First-principles data

* RuRhAl2 (Fm-3m): r2SCAN atomic volume 13.2 A^3/atom
* ordered GaP0.4As0.6 (R3m), (0001) biaxial strain, ε_∥ = -4.5%, ε_⊥ = 0: PBEsol electron effective mass m* 0.34 m_0
* ordered Ge0.2Si0.8 (R-3m): PBE0 calculated band gap E_g 1.76 eV; vs measured: Ge0.2Si0.8 (alloy, amorphous): optical gap = 1.62 eV (film, hydrogenated (a-Si1-xGex:H), glow discharge)
* H2CdO2 (P-3m1), uniaxial strain ∥ [0001]: -1.5%: LDA (remark: without LO-TO splitting) highest-frequency Γ mode without LO–TO splitting 3545 1/cm; vs measured: unstrained H2CdO2 (P-3m1): highest zone-centre phonon = 3607 cm⁻¹ (powder, infrared absorption)
* ordered Sn0.5Ge0.5N (R3m): PBEsol atomic volume 16.5 A^3/atom
* ordered In0.4Ga0.6As (R3m): LDA E_form -0.25 eV atom⁻¹
* zuktamrurite (FeP2): HSE06 calculated band gap E_g 1.74 eV; vs measured: band gap = 0.4 eV (C18)
* LaLuAl2O6 (R32): revTPSS electron effective mass m* 1.54 m_0
* hexagonal Ta2N (P-31m): PBE atomic volume 13.5 A^3/atom
* PtNi3Ga4 (R3), (0001) biaxial strain, ε_∥ = +1.5%, ε_⊥ = 0: PET-MAD-S 1.6 (machine-learned potential) strain energy 5.778 meV atom⁻¹, mean in-plane stress σ_∥ (positive = tensile) 4.565 GPa
* YGa3Te4 (I422): PBE atomic volume 27.1 A^3/atom
* Cd3ZnS2Se2 (Pm): PBE electron effective mass m* 0.10 m_0
* YScN2 (I4_1/amd): LAK electron effective mass m* 0.25 m_0
* LuCdGe (P6_3mc): PET-MAD-S 1.6 (machine-learned potential) (remark: without LO-TO splitting) highest-frequency Γ mode without LO–TO splitting 181 1/cm
* HfZr2TiO8 (Cmm2), +2.4% biaxial strain in the (001) plane: PBE strain energy 13.35 meV atom⁻¹, mean in-plane stress σ_∥ (positive = tensile) 7.188 GPa
* Mn2PtPdNi4 (Pmmm): r2SCAN net spin moment 1.35 Bohr magnetons per atom